Calculated properties

hybrid DFT (HSE06) gives monoclinic K3Rb3H4Br2 (C2) an E_f of -0.74 eV atom⁻¹.

DFT-PBEsol predicts that rhombohedral Pb7S5Se2 (R-3m) (external pressure of 2 GPa) has a cell volume per atom of 25.6 A^3/atom.

MACE-MPA-0+D3(BJ) (machine-learned potential) gives S8O (Pca21) (at 6 GPa) a cell volume per atom of 19.0 A^3/atom. When S8O (Pca21) at ambient pressure is measured, the volume is 23.66 Å³/atom (diffraction).

DFT (LDA) predicts that tetragonal MoCrIr6 (P4/mmm) (uniaxial strain ∥ [100]: -4.5%) has a density of states N(E) averaged over approximately EF ± 0.2 eV of 0.690 states/eV per atom, a spin polarisation near the Fermi level of 35.97 % and a highest spin moment of any atom of 1.853 μ_B.

revTPSS gives monoclinic ordered ZrSe0.75S0.25 (C2) (remark: doubtful: it includes the strain energy of another functional's geometry) an E_f of -1.54 eV atom⁻¹.

WC gives tetragonal Fe5Ge3 (I4/mcm) a density of states N(E) averaged over approximately EF ± 0.4 eV of 0.901 states/eV per atom, a spin polarisation near the Fermi level of -50.56 % and a highest spin moment of any atom of 2.086 μ_B. Experiment gives Fe5Ge3 (B8_2, P63/mmc) an ordered moment of 1.3 μB (for Fe, 0 K, 2a site).

DFT (r2SCAN) gives rhombohedral Ta2NbB6 (R-3m) a theoretical density of 10.45 g/cm3, an average nearest-neighbor distance of 2.002 Å, a lattice parameter a of 5.359 Å, a unit-cell edge length c of 9.957 Å and a mean distance d_avg of the 12 nearest atoms from the Ta site of 2.438 Å.

DFT-PBEsol gives Cu2CoAlO4 (P-3m1) a computed direct band gap of 1.076 eV.